(C8H14N2)Br2 (P-1): calculated and measured properties

Volume: calculated: r2SCAN+D4 11.15 Å³/atom; r2SCAN+rVV10 9.7 Å³/atom | experiment: 10.23 Å³/atom (293 K, diffraction)